When In4AlN5 in I-4m2 is calculated with PET-OMAD-S (machine-learned potential), the shear modulus (Hill average) is 58.08 GPa, the Young's modulus (Hill average) is 153.4 GPa, the elastic constant C11 is 239.7 GPa, the elastic constant C12 is 67.61 GPa, the elastic constant C13 is 120.3 GPa and the elastic constant C33 is 187.0 GPa. We ran r2SCAN+D3(BJ) on Sc3AsS2Se4 in Cm ([010] axis strained uniaxially by +1.5%) (remark: without LO-TO splitting) and found that its highest zone-center phonon is 325 cm⁻¹. We ran DFT-r2SCAN on Nb3Au2 in I4/mmm ((001) plane strained biaxially by +1.2%) and found that its volume is 17.9 Å³ per atom. Measurements on unstrained Nb3Au2 (I4/mmm) find a volume of 17.34 Å³/atom (diffraction). We ran r2SCAN+D3(BJ)-ATM on SrCdBiF in P4/nmm and found that its calculated band gap is 0.91 eV.